TlMnF3 (space group Pm-3m), +2% uniaxial strain along [001]
functional: PBEsol
volume: 15.0 Å³ per atom

Al1 Bi2 O6 Ru1 (space group R-3, #148), biaxially strained by +1.5% in the (0001) plane, cell otherwise fixed
functional: HSEsol
net magnetic moment: 0.10 μB per atom

Er2CF2 (space group P-3m1)
functional: SevenNet-0 (machine-learned potential)
remark: doubtful: it relaxed to a cell whose proportions differ from the given one's by over 8%
shear modulus (Hill average): 43.74 GPa
Young's modulus (Hill average): 111.8 GPa
elastic constant C11: 207.1 GPa
elastic constant C12: 103.3 GPa
elastic constant C13: 57.45 GPa
elastic constant C33: 67.17 GPa

Ag1 La4 S7 (space group C2/m, #12)
functional: r²SCAN
volume: 25.2 Å³ per atom

TaWRh4Ni2 (space group P1)
functional: HSE06
density of states within about 0.4 eV of the Fermi level: 0.456 states/eV per atom

Sc2Pd3Au4 (space group C2/m)
functional: PBEsol
remark: without LO-TO splitting
highest zone-center phonon frequency: 226 cm⁻¹

Lu2 Mo1 W1 (space group P4mm, #99)
functional: r²SCAN
density: 12.13 g/cm³
mean distance to the nearest neighbour: 2.841 Å
lattice constant a: 3.281 Å
lattice constant c: 8.011 Å
mean distance from the Lu site to its 13 nearest neighbours: 3.316 Å

Co3 Mn2 Si1 (space group Cmmm, #65), +1.5% (001) biaxial strain
functional: SevenNet-0 (machine-learned potential)
volume: 11.5 Å³ per atom

Mn1 Pt3 (space group P4/mmm, #123)
functional: rSCAN
remark: not the ground state
net magnetic moment: 1.12 μB per atom
lab value: Mn1 Pt3 (Pm-3m): saturation moment per atom 1.01 μB

As1 Ga2 In2 N3 (space group P3m1, #156), +0.8% axial strain in the [0001] direction
functional: PET-OMAD-S (machine-learned potential)
volume: 16.1 Å³ per atom

Al2 Sn1 Te1 (space group I-42d, #122), in the Al2SnSe lattice
functional: r²SCAN
theoretical smallest direct gap: 1.300 eV

UPt2In (space group Fm-3m)
functional: HSE06
remark: not the ground state; doubtful: it includes the strain energy of another functional's geometry
formation energy: -0.81 eV per atom